Computed values

Compound & Symmetry & System & measured & Functional & Remark & Result \\
\hline
Cu$_{6}$ZnO$_{8}$ & Fm-3m, no. 225 & - & - & PBEsol & - & DOS within ~0.4 eV of E$_{F}$ 0.473 states/eV per atom \\
Ta$_{2}$TiCo$_{9}$ & R3m, no. 160 & - & - & MACE-MPA-0 (machine-learned potential) & - & G$_{VRH}$ 94.21 GPa; E$_{VRH}$ 247.4 GPa; second-order elastic constant C$_{11}$ 377.9 GPa; second-order elastic constant C$_{12}$ 172.2 GPa; second-order elastic constant C$_{13}$ 133.9 GPa; second-order elastic constant C$_{33}$ 353.8 GPa \\
InMoIr$_{2}$ & P4/mmm, no. 123 & keeping the MgMoIr$_{2}$ lattice & - & LAK & - & DOS within ~0.2 eV of E$_{F}$ 0.422 states/eV per atom; ⟨v$_{F}$⟩ 6.786 10⁵ m/s \\
Cd$_{2}$NiO$_{3}$ & P-3m1, no. 164 & tetrahedral spin order & - & PBEsol & - & magnetic moment per atom 0.0 μB/atom \\
CdZn6Se7 & R3m & - & - & DD-RSH-CAM & - & theoretical direct band gap 2.209 eV \\
Li2BaCrO4 & I-42m & - & - & r²SCAN & - & heat of formation -2.4 eV atom⁻¹ \\
CaPtGe$_{2}$ & R-3m, no. 166 & - & - & r²SCAN+rVV10 & - & DOS within ~0.2 eV of E$_{F}$ 0.288 states/eV per atom; ⟨v$_{F}$⟩ 7.983 10⁵ m/s \\
MgPd$_{5}$Sn & P4/mmm, no. 123 & - & - & HSE06 & - & V/N 17 A^3/atom \\
Mn$_{2}$AlAu & P4/mmm, no. 123 & keeping the Mn$_{2}$AlZn lattice & - & v2-sregTM & - & magnetic moment per atom 1.3 μB/atom \\
β-Zr & - & - & volume = 23.72 Å³/atom (diffraction) & rev-vdW-DF2 & - & V/N 22 A^3/atom \\
Rb$_{3}$KIn$_{4}$P$_{4}$H$_{4}$ & R3m, no. 160 & - & - & HSE06 & doubtful: two programs disagree under PBEsol & hole conductivity effective mass (directional harmonic mean) 0.310 m_e \\
Sc4Ta3NbO16 & C2 & - & - & HSE06 & - & theoretical direct band gap 5.015 eV \\
Ba$_{3}$Lu$_{2}$Se$_{6}$ & I4/mmm, no. 139 & - & - & TASK & - & theoretical direct band gap 2.579 eV \\
Rb$_{2}$GeBr$_{2}$I$_{2}$ & I4/mmm, no. 139 & biaxially strained by -2% in the (001) plane & - & LAK & - & m$_{e}$* 0.19 m_e \\
Sc4SiSe2S & Pmmm & - & - & PBEsol & - & V/N 19 A^3/atom \\
Ta$_{2}$WFe & P4/mmm, no. 123 & antiferromagnetic order between adjacent (001) planes & - & HISS & - & theoretical E$_{gap}$ 0.0 eV \\